Compound	Symmetry	measured	Method	Average volume per atom [Å^3/atom]
TiCoSi	P63mc	-	r²SCAN	13.1
ScTe	P-6m2	ScTe (P63/mmc): volume = 24.71 Å³/atom (293 K, diffraction)	PET-OMAD-S (machine-learned potential)	24.3
CaZnGa₂Al	F222	-	HSE06	19.5
Zr₄MgSiC₂	P-6m2	-	PBEsol	17.2
NiCN₂	R-3m	NiCN2 (P63/mmc): volume = 9.98 Å³/atom (293 K, diffraction)	HSE06	10.1
Mg3ZnSe2Te2	R3m	-	PBEsol	28.3
Cd3Te2Cl2	I213	-	PET-MAD-S 1.6 (machine-learned potential)	29.8
La₃NAs₂	Immm	-	r²SCAN+SOC	25.9